Q: What does diffusion Monte Carlo on cohesion (with LDA's fixed nodes, against r2SCAN) give for B2O3 (Cc, monoclinic)?
A: The cohesive energy correction ΔE_coh from diffusion quantum Monte Carlo is -0.06 eV/atom.

Task: estimate the r2SCAN+U result for Ni2InAlO5 (P-1, triclinic).
Answer: volume per atom 10.6 Å3/atom

Q: What does r²SCAN give for CsRb2Au3Bi2 (R-3m, rhombohedral)?
A: The computed Eg^dir is 1.36 eV.

Q: What does r2SCAN+U give for MnFeO3 (Ibca)?
A: The volume per atom is 10.5 Å3/atom.

Task: estimate the r²SCAN result for Hf3B (Pnma, orthorhombic) (remark: the magnetic order is undecided).
Answer: net magnetization 0.08 Bohr magnetons per atom

Q: What does r²SCAN give for Th2HfO6 (P21/c, monoclinic)?
A: The density is 9.78 g/cm³, the decomposition energy (negative if stable) is 51 meV/atom and the crystal binding energy relative to isolated atoms is 7.93 eV/atom.

Q: What does r²SCAN give for BiAuO2 (P21/m, monoclinic)?
A: The density is 10.37 g/cm³ and the crystal binding energy relative to isolated atoms is 3.66 eV/atom.

As measured, MgTe (P63mc) has a volume of 33.00 Å³/atom (diffraction).
Q: What does r2SCAN+rVV10 give for MgTe (P-3m1, trigonal)?
A: The volume per atom is 30.7 Å3/atom.